First-principles data

Mn2Ge (I4/mmm); DFT (r2SCAN); germanium electric field gradient (Vzz): -3.55 ×10²¹ V/m²; quadrupole asymmetry parameter for germanium: 0.00; Ge NQCC (absolute value): 16.8 MHz; position of the highest-frequency peak in the germanium NQR spectrum: 2.80 MHz
Sc6AsS3 (P21/m); DFT (r2SCAN); sulfur 3p occupation number per atom: 4.7; DOS-weighted average of E − EF over occupied S 3p states: -5.42 eV
EuZn₅ (#191); DFT (r2SCAN); largest sphere-integrated spin magnetisation: 6.77 μB
Rb₂KMnF₆ (#87); r2SCAN+U; DOS effective mass md* of the conduction band: 10 mₑ; electron effective density of states (Nc) at 300 K: 8.1e+20 per cm³; ΔE to next CB (same spin): 3.16 eV; exchange splitting between the conduction band minima of the two spin channels: 2.01 eV; mh: 6.4 mₑ; hole density-of-states effective mass: 12 mₑ
InGa₂Sn₂ (#139); DFT (r2SCAN); average Bader volume of In: 29.1 Å³; average Bader volume of Ga: 21.5 Å³; average Bader volume of Sn: 27.5 Å³
CoGa2O4 (Imma); r2SCAN+U; cobalt 3d occupation number per atom: 7.2; centre of gravity of the occupied Co 3d states with respect to the top of the valence band: -2.47 eV; gallium 4s occupation number per atom: 0.5; centre of gravity of the occupied Ga 4s states with respect to the top of the valence band: -6.93 eV; gallium 4p occupation number per atom: 0.7; centre of gravity of the occupied Ga 4p states with respect to the top of the valence band: -4.91 eV
CuV₄S₈ (#216); DFT (r2SCAN); ε1 at 633 nm: 5.1; ε″(633 nm): 11
Ca₂LaSbO₆ (#14); DFT (r2SCAN); average partial charge on calcium by Bader partitioning: 1.60 e; average partial charge on lanthanum by Bader partitioning: 2.13 e; average partial charge on antimony by Bader partitioning: 3.04 e; average partial charge on oxygen by Bader partitioning: -1.39 e
TiPd₉Al₂ (#123); DFT (r2SCAN) (remark: metallic, and in good metals electrons carry most of the heat); ratio of bulk modulus to shear modulus: 2.79; compressional wave velocity: 5.22 km/s; speed of sound (transverse waves): 2.57 km/s; average sound velocity: 2.89 km/s; Debye temp.: 352 K; lower limit of lattice thermal conductivity: 0.97 W/(m·K)
Na₂CePuBr₈ (#10); r2SCAN+U shifted to the HSE06 gap; n (λ = 589 nm, E at 38° to a): 1.69; refractive index at 589 nm for light polarized along b: 1.75; refractive index at 589 nm at 41° to the c axis: 1.76
Ag2BeGeS4 (I-4); DFT (r2SCAN); DOS effective mass md* of the conduction band: 0.25 mₑ; electron effective density of states (Nc) at 300 K: 3.1e+18 per cm³; gap to the next-higher conduction band: 0.92 eV; mh: 1.4 mₑ; hole density-of-states effective mass: 3.5 mₑ; NV (300 K): 1.6e+20 per cm³
Ho₃Cu₄Si₄ (#71); DFT (r2SCAN); Ho 5d PDOS at EF (states/eV/Ho atom): 0.33; Cu 3d PDOS at EF (states/eV/Cu atom): 0.084; Si 3p PDOS at EF (states/eV/Si atom): 0.17
BaScSb (#129); r2SCAN+rVV10; L*: 58; CIELAB a*: 5; b*: -9; metric chroma C*ab: 10
Sr₅O₄ (#87); DFT (r2SCAN); Sr–O nearest-neighbor distance: 2.53 Å
BaAgGa (C2/m); DFT (r2SCAN); DOS at EF: 0.41 per eV per atom
TiFeCoNi (#47); DFT (r2SCAN); L*: 84; CIELAB a*: -3; b*: 3; metric chroma C*ab: 4
Ba₃FeO₅ (#69); r2SCAN+U; magnetization M: 0.44 μB per atom
SrCuF₅ (#15); DFT (r2SCAN); magnetization M: 0.00 μB per atom
IrO3 (R-3c); DFT (r2SCAN); visible transmittance T_vis at a film thickness of 10 nm: 42 %; spectral extent of optical hyperbolicity: 0.00 eV; average imaginary part of the interband relative permittivity (800–2500 nm): 36
CdIBr₂ (#2); r2SCAN+rVV10; me* at 6° from b: 0.33 mₑ; electron effective mass along an axis tilted 26 degrees from [101̄]: 4.8 mₑ; electron effective mass along an axis tilted 23 degrees from [101]: 5.4 mₑ
Heusler YbPd₂Sn; DFT (r2SCAN); local magnetic moment on Yb: 0.41 μB; vs experiment: ordered moment = 1.4 μB (for Yb, 0.03 K, powder neutron diffraction)
ScFeRuP₂ (#119); DFT (r2SCAN); unscreened plasma energy of the conduction electrons: 4.05 eV; minimum unscreened ħω_p over polarizations: 3.53 eV; lowest plasmon energy ħω_pl: 20.19 eV; solar absorptance of an opaque sample: 48 %; visible transmittance T_vis at a film thickness of 10 nm: 32 %; spectral extent of optical hyperbolicity: 0.00 eV
YPdAu2 (Pmmn); DFT (r2SCAN); absorption cross section per unit volume of a small sphere in water from 400 to 700 nm: 18 μm²/μm³; absorption cross section per unit volume of a small sphere in water from 700 to 1350 nm: 6.2 μm²/μm³
TaCo₄Rh (#216); DFT (r2SCAN); magnetization M: 1.20 μB per atom